When substitutional germanium on the tin site in Br5 Sn2 Tl1 (space group Fmmm) (sublattice concentration 1/8) is calculated with r²SCAN, the lattice constant a is 11.96 Å, the lattice constant b is 11.97 Å, the lattice constant c is 14.56 Å, the mean distance from the doped site to its 8 nearest neighbours is 3.233 Å and the change in volume per atom is 0.627 %.
In experiments on YbPd3 (Pm-3m), a = 4.085 Å (diffraction). We ran r²SCAN on AuCu3-type YbPd3 (remark: doubtful) and found that its lattice constant a is 4.078 Å, its mean distance to the nearest neighbour is 2.883 Å and its mean distance from Pd to its 12 nearest neighbours is 2.883 Å.
When a nanosheet of Hf1 Nb2 Se6 is calculated with r²SCAN, the lattice constant a is 3.599 Å, the lattice constant b is 18.76 Å and the height between the outermost atoms is 3.340 Å.
We ran rVV10 on substitutional gold on the silicon site in 1T-SiTe2 (space group P-3m1) (25% Au substitution) and found that its lattice constant a is 4.011 Å, its lattice constant c is 5.962 Å, its mean distance from the doped site to its 6 nearest neighbours is 2.835 Å and its change in volume per atom is -3.376 %.
When Lu substituting for Ca in CaCdC2O6 (space group R-3) (1 in 4) is calculated with r²SCAN, the lattice constant a is 4.983 Å, the lattice constant c is 16.75 Å, the mean distance from the doped site to its 6 nearest neighbours is 2.233 Å and the change in volume per atom is 1.155 %.
We ran r²SCAN on substitutional cobalt on the rhodium site in In2 Pt5 Rh1 (space group Pbam) (sublattice concentration 1/4) and found that its lattice constant a is 5.662 Å, its lattice constant b is 11.35 Å, its lattice constant c is 3.979 Å, its mean distance from the doped site to its 12 nearest neighbours is 2.797 Å and its change in volume per atom is -0.147 %.
We ran r²SCAN on O9 Sn1 Sr3 Ti2 (space group P-3m1) and found that its lattice constant a is 5.595 Å and its lattice constant c is 6.863 Å.
When Na2AlScSe4 (space group P2/m) is calculated with HSE06, the lattice constant a is 6.685 Å, the lattice constant b is 3.821 Å, the lattice constant c is 7.263 Å, the density is 4.079 g/cm³, the mean distance to the nearest neighbour is 2.711 Å and the mean distance from Se to its 6 nearest neighbours is 2.821 Å.
Experimentally, Ta2N (P-31m) has a = 5.285, c = 4.919 Å (β). Experimentally, Ta2N (hexagonal) has a density of 15.8 g/cm³. When hexagonal Ta2N (space group P-31m) is calculated with r²SCAN, the lattice constant a is 5.289 Å, the lattice constant c is 4.934 Å, the density is 15.67 g/cm³, the mean distance to the nearest neighbour is 2.147 Å and the shortest distance between two atoms is 2.143 Å.
We ran r2SCAN+D3(BJ) on S1 Se1 W1 (space group Pnma) and found that its lattice constant a is 12.89 Å, its lattice constant b is 3.231 Å and its lattice constant c is 5.585 Å.
We ran PBEsol on substitutional nickel on the silicon site (site 4 of 6) in Co3 Ge2 Ru5 Si6 (space group P4mm) (8.33% Ni substitution) and found that its lattice constant a is 2.905 Å, its lattice constant c is 22.61 Å, its mean distance from the doped site to its 14 nearest neighbours is 2.639 Å and its change in volume per atom is -0.526 %.
We ran HSE06 on Mg1 O8 Si2 Zn3 (space group Imm2) and found that its lattice constant a is 5.626 Å, its lattice constant b is 5.764 Å and its lattice constant c is 8.440 Å.
We ran r²SCAN on LaYMn4Si4 (space group P4/mmm) (remark: doubtful: the run may have ended in a false, metastable or unconverged electronic or spin state) and found that its lattice constant a is 3.935 Å and its lattice constant c is 10.74 Å.
We ran r²SCAN on K2 Se4 Sn1 Zr1 (space group P2/m) and found that its lattice constant a is 7.375 Å, its lattice constant b is 4.107 Å and its lattice constant c is 7.826 Å.
We ran r²SCAN on Ba2 Pd4 Sb3 Sn1 (space group P-4m2) and found that its lattice constant a is 4.738 Å and its lattice constant c is 10.89 Å.
Experiment gives C1 Nb2 P1 (P63/mmc) a = 3.28, c = 11.5 Å (powder) and a density of 7.09 g/cm³ (theoretical density from lattice parameters). We ran r²SCAN on C1 Nb2 P1 (space group P63/mmc) and found that its lattice constant a is 3.304 Å, its lattice constant c is 11.54 Å, its density is 6.964 g/cm³, its mean distance to the nearest neighbour is 2.315 Å and its shortest distance between two atoms is 2.227 Å.
We ran r²SCAN on Ta2Rh5Ni (space group Pbam) and found that its lattice constant a is 5.412 Å, its lattice constant b is 10.80 Å and its lattice constant c is 3.850 Å.
We ran r²SCAN on Ag substituting for Au (4-fold site) in La2IrAu3Al4 (space group C222) (1 in 9) and found that its lattice constant a is 6.217 Å, its lattice constant b is 6.239 Å, its lattice constant c is 10.44 Å, its mean distance from the doped site to its 4 nearest neighbours is 2.557 Å and its change in volume per atom is 0.189 %.
When substitutional manganese on the scandium site in Ni1 Sc1 Zn4 (space group Pmma) (sublattice concentration 1/4) is calculated with r²SCAN, the lattice constant a is 7.422 Å, the lattice constant b is 3.726 Å, the lattice constant c is 6.432 Å, the mean distance from the doped site to its nearest neighbour is 2.487 Å and the change in volume per atom is -1.156 %.
We ran PBEsol on La substituting for Eu in EuPtGe (space group P213) (1 in 8) and found that its lattice constant a is 6.468 Å, its mean distance from the doped site to its 20 nearest neighbours is 3.627 Å and its change in volume per atom is 0.104 %.
We ran PBEsol on C2 Cu1 U1 (space group P4/nmm) and found that its lattice constant a is 3.468 Å, its lattice constant c is 7.403 Å, its density is 12.15 g/cm³, its mean distance to the nearest neighbour is 1.831 Å and its shortest distance between two atoms is 1.449 Å.
We ran r²SCAN on substitutional cobalt on the nickel site in Al4 Ni1 Ru3 (space group Pmmm) (25% Co substitution) and found that its lattice constant a is 2.999 Å, its lattice constant b is 4.144 Å, its lattice constant c is 8.303 Å, its mean distance from the doped site to its 14 nearest neighbours is 2.702 Å and its change in volume per atom is -0.131 %.
When substitutional cadmium on the aluminum site in Al2 C1 (space group P-3m1) (sublattice concentration 1/18) is calculated with r²SCAN, the lattice constant a is 3.106 Å, the lattice constant c is 4.511 Å, the mean distance from the doped site to its 3 nearest neighbours is 2.378 Å and the change in volume per atom is 2.538 %.
We ran r²SCAN on Ga3 Mg4 Pt2 (space group C2/m) and found that its lattice constant a is 13.78 Å, its lattice constant b is 4.251 Å, its lattice constant c is 5.517 Å, its density is 7.238 g/cm³, its mean distance to the nearest neighbour is 2.635 Å and its β of the conventional cell is 98.56 °.
We ran r²SCAN on substitutional gallium on the arsenic site in As2 Fe1 Zr6 (space group P31m) (sublattice concentration 1/6) and found that its lattice constant a is 7.520 Å, its lattice constant c is 3.568 Å, its mean distance from the doped site to its 9 nearest neighbours is 2.907 Å and its change in volume per atom is 0.323 %.
When substitutional erbium on the indium site (site 2 of 2) in Al3 In2 N5 (space group R3m) (sublattice concentration 1/6) is calculated with PBEsol, the lattice constant a is 3.250 Å, the lattice constant c is 40.84 Å, the mean distance from the doped site to its 4 nearest neighbours is 2.149 Å and the change in volume per atom is 0.504 %.
We ran PBEsol on substitutional silver on the rhodium site in C15 YbRh2 (sublattice concentration 1/16) and found that its lattice constant a is 7.433 Å, its mean distance from the doped site to its 6 nearest neighbours is 2.675 Å and its change in volume per atom is 1.017 %.
When Ti substituting for Al (next to 8 Al and 3 Mn) in gamma2-Mn5Al8 (space group R3m) (1 in 16) is calculated with r²SCAN (remark: doubtful), the lattice constant a is 12.79 Å, the lattice constant c is 7.929 Å, the mean distance from the doped site to its 11 nearest neighbours is 2.780 Å and the change in volume per atom is 1.348 %.
When Mg2 O5 Zn3 (space group Imm2) is calculated with r²SCAN, the lattice constant a is 3.236 Å, the lattice constant b is 16.15 Å, the lattice constant c is 4.525 Å, the density is 4.559 g/cm³, the mean distance to the nearest neighbour is 1.966 Å and the mean distance from Zn to its 4 nearest neighbours is 1.981 Å.
When substitutional phosphorus on the gallium site in hexagonal YGaO3 (space group P63cm) (sublattice concentration 1/6) is calculated with HSE06, the lattice constant a is 6.533 Å, the lattice constant c is 10.84 Å, the mean distance from the doped site to its 5 nearest neighbours is 2.093 Å and the change in volume per atom is 9.120 %.
We ran r²SCAN on Mo1 Ta3 W1 (space group C2/m) and found that its lattice constant a is 13.30 Å, its lattice constant b is 4.566 Å, its lattice constant c is 5.651 Å, its density is 16.07 g/cm³, its mean distance to the nearest neighbour is 2.727 Å and its β of the conventional cell is 97.88 °.
When Se substituting for S (site 1 of 3) in Ag3AsS4 (space group Pmn21) (1 in 16) is calculated with HSE06, the lattice constant a is 7.927 Å, the lattice constant b is 7.028 Å, the lattice constant c is 6.677 Å, the mean distance from the doped site to its 4 nearest neighbours is 2.581 Å and the change in volume per atom is 0.808 %.